Computed values

BaNi2B2C2 in I4/mmm was studied in GGA-PBE, where its volume equals 12.7 Å³/atom.
Within HSE, M'-YTaO4 in P2/c is found to have a volume of 12.3 Å³/atom. Measurements on it find a volume of 12.22 Å³/atom (diffraction).
Within r²SCAN, ZnInGaO4 in R3m is found to have a volume of 11.6 Å³/atom.
Within r2SCAN+rVV10, MoO(SeO3)2 in P1 is found to have a volume of 14.1 Å³/atom.
Within r²SCAN, Ti3NH4 in R-3m is found to have a volume of 7.7 Å³/atom.
MgAuGa in F-43m was studied in r²SCAN, where its volume equals 19.8 Å³/atom. When MgAuGa (P-62m) is measured, the volume is 17.62 Å³/atom (296 K, diffraction).
Na2ZnH4 in I4/mmm was studied in r2SCAN+rVV10, where its volume equals 10.8 Å³/atom.
Within r²SCAN, MgB8O6 in P-3 is found to have a volume of 9.9 Å³/atom.
Within r2SCAN+rVV10, Sr2BrCl3 in Pn-3m is found to have a volume of 29.3 Å³/atom.
NaAsSe2 in C2/c was studied in r²SCAN, where its volume equals 25.7 Å³/atom. As measured, NaAsSe2 (Pc) has a volume of 25.47 Å³/atom (100 K, diffraction).
Within r2SCAN+rVV10, Ag2ScInF12 in P-1 is found to have a volume of 13.7 Å³/atom.
CaMgAl in Imma was studied in GGA-PBEsol, where its volume equals 23.8 Å³/atom.
CeHf3N4 in R-3m was studied in r²SCAN, where its volume equals 12.5 Å³/atom.
ScSI in Pmmn was studied in vdW-DF-cx, where its volume equals 28.8 Å³/atom.
CsAgTe in Pnma was studied in HSE06+D3, where its volume equals 30.4 Å³/atom.
RaZr4S8 in R-3m was studied in r²SCAN, where its volume equals 28.0 Å³/atom.
SrBe3P3 in Pm-3n was studied in r²SCAN, where its volume equals 16.5 Å³/atom.
barium sulphide in P63/mmc was studied in r²SCAN, where its volume equals 33.0 Å³/atom. Experiment gives BaS (Fm-3m) a volume of 32.58 Å³/atom (diffraction).
CaMg4Pb2Ge in R-3m was studied in r²SCAN, where its volume equals 26.8 Å³/atom.
Within r2SCAN+rVV10, SrMnGe in P4/nmm is found to have a volume of 23.7 Å³/atom. In the lab, it shows a volume of 24.26 Å³/atom (diffraction).
Na3AlF6 in R3 was studied in r2SCAN+rVV10, where its volume equals 11.7 Å³/atom. Measurements on Na3AlF6 (P21/c) find a volume of 11.75 Å³/atom (diffraction).
Within r²SCAN, SrLuTe2 in R-3m is found to have a volume of 31.6 Å³/atom.
Within r²SCAN, Ba2AuTl in Fm-3m is found to have a volume of 35.2 Å³/atom.
GeIBr in Pnma was studied in r2SCAN+rVV10, where its volume equals 32.4 Å³/atom.